Computed values

rock salt LuS / DFT-PBE / cell volume per atom: 19.6 Å^3/atom; vs observed: volume 19.12 Å³/atom (diffraction)
cubic Zr<sub>3</sub>TiO<sub>8</sub> in P-43m, cubic / DFT-PBE (remark: doubtful: it includes the strain energy of another functional's geometry) / ΔH<sub>f</sub>: -3.26 eV atom⁻¹
tetragonal HfZrN<sub>2</sub> in P4/mmm, tetragonal, -3% biaxial strain in the (001) plane / DFT-PBEsol / cell volume per atom: 11.0 Å^3/atom
HfVO4 in P21/c, on the lattice of TiVO4 / DFT-PBE / magnetization M: 0.17 Bohr magnetons per atom
tetragonal TiZrO<sub>4</sub> in P-4m2, tetragonal / MACE-MPA-0 (machine-learned potential) / cell volume per atom: 11.1 Å^3/atom
tetragonal Hf<sub>2</sub>CrCN<sub>2</sub> in I4/mmm, tetragonal / MACE-MPA-0 (machine-learned potential) (remark: not the ground state) / G<sub>H</sub>: 126.4 GPa / Hill Young's modulus E<sub>H</sub>: 324.4 GPa / C<sub>11</sub>: 438.4 GPa / C<sub>12</sub>: 164.7 GPa / C<sub>13</sub>: 146.4 GPa / C<sub>33</sub>: 457.5 GPa
Nb3AsP2 in Fdd2 / DFT-PBEsol / lowest Γ-point phonon frequency excluding acoustic modes (imaginary reported as negative): 129.4 cm⁻¹
θ-Ni<sub>2</sub>Si in P6<sub>3</sub>/mmc, hexagonal / revTPSS / ΔH<sub>f</sub>: -0.60 eV atom⁻¹; vs observed: Ni2Si (anti-PbCl2 type, low-temperature form, Pnma): formation enthalpy -132 kJ/mol (298 K)